Simulation summary

Within LDA, W2MoReSe8 (space group P3m1) (at 4 GPa) is found to have a density of states within about 0.4 eV of the Fermi level of 0.248 states/eV per atom.
moncheite (platinum ditelluride) was studied in optB88-vdW, where its density of states within about 0.2 eV of the Fermi level equals 0.411 states/eV per atom, its shear modulus (Hill average) equals 26.91 GPa, its Young's modulus (Hill average) equals 67.76 GPa, its elastic constant C11 equals 135.6 GPa, its elastic constant C12 equals 43.59 GPa and its elastic constant C13 equals 28.15 GPa.
Within PBEsol, YHf2Zr (space group Pmm2) (uniaxial strain ε = +3.6% along [001]) is found to have a volume of 24 Å³ per atom.
GaBP2 (space group R3m) was studied in PET-MAD-S 1.6 (machine-learned potential), where its shear modulus (Hill average) equals 81.25 GPa, its Young's modulus (Hill average) equals 196.1 GPa, its elastic constant C11 equals 212.3 GPa, its elastic constant C12 equals 50.51 GPa, its elastic constant C13 equals 50.53 GPa and its elastic constant C33 equals 284.6 GPa.
geikielite (MgTiO3) (space group R-3) was studied in PBEsol, where its static permittivity equals 19. In experiments on it, the static permittivity is 16 (ceramic, at 1 MHz).
A sheet of SnS2 was studied in PBEsol, where its theoretical band gap equals 0.7 eV.
Within PBEsol, KFeSe2 (space group C2/c) ((001)-plane biaxial strain: +0.75%) is found to have a lattice constant a of 7.170 Å, a lattice constant b of 11.61 Å, a lattice constant c of 5.409 Å, a density of 4.045 g/cm³, a mean distance to the nearest neighbour of 2.565 Å and a shortest distance from Se to its first shell of neighbours of 2.309 Å.
Within AM05, Li4Fe4As3Bi (space group P4mm) (spin polarisation off) is found to have a density of states within about 0.4 eV of the Fermi level of 0.698 states/eV per atom and an energy relative to the ferromagnetic start of 4.48 meV per Fe atom.
BaLaZn2Ge2 (space group P-6m2) was studied in PBE, where its energy of formation equals -0.6 eV per atom.
Within PBEsol, Mn2FePtNi4 (space group Pmm2) ((010)-plane biaxial strain: +3%) is found to have a longest distance from Fe to its first shell of neighbours of 2.667 Å and a strain normal to the (010) plane of -3.609 %.
WMoSe3Te (space group P3m1) was studied in vdW-DF, where its theoretical band gap equals 0.6 eV.
A sheet of MoSeTe (+1.5% uniaxial strain in its plane, at right angles to a shortest lattice vector) was studied in HSE06@PBE (remark: doubtful), where its ionization potential equals 5.6 eV.
SnSi7 (space group P-4m2) was studied in HSE06@PBE, where its theoretical smallest direct gap equals 0.861 eV.
Bi2Ga2Al2S9 (space group Pbam) was studied in HSE06@PBE, where its theoretical band gap equals 2.2 eV.
InBAl2Sb4 (space group Pm) was studied in PET-OMat-S+D3(BJ) (machine-learned potential), where its shear modulus (Hill average) equals 28.11 GPa and its Young's modulus (Hill average) equals 72.46 GPa.
CuAuBrI (space group Pmm2) was studied in PBE+U, where its volume equals 29 Å³ per atom.
Within SevenNet-l3i5 (machine-learned potential), copper gallium oxide (space group P3m1) is found to have a lowest optical phonon at the zone centre (negative if imaginary) of 54.33 cm⁻¹.
Within PET-OMat-S (machine-learned potential), Ti4Co5Ni (space group P4/mmm) (+1.6% uniaxial strain along [100]) is found to have a volume of 13 Å³ per atom.
Within PBEsol, InGaNSb (space group P3m1) ((0001)-plane biaxial strain: +2%) is found to have a strain normal to the (0001) plane of -1.233 %.
Within r²SCAN, PbHgSe2 (space group R-3m) (remark: doubtful) is found to have a density of states within about 0.2 eV of the Fermi level of 0.100 states/eV per atom.
GeSi2N4 (space group Pm) (at 3 GPa) was studied in HSE06@PBE, where its theoretical band gap equals 5.4 eV.
A two-dimensional (2D) nanosheet of WSSe was studied in PBEsol (remark: doubtful), where its electron affinity equals 4.0 eV.
Fe2MnNi5 (space group Pmmm) was studied in SevenNet-0 (machine-learned potential), where its volume equals 11 Å³ per atom.
Within r2SCAN+D3(BJ)-ATM, platinum disulfide (space group P-3m1) (remark: doubtful: it relaxed to a cell whose proportions differ from the given one's by over 8%) is found to have a volume of 19 Å³ per atom. In the lab, PtS2 (P-3m1) shows a volume of 18.26 Å³/atom (diffraction).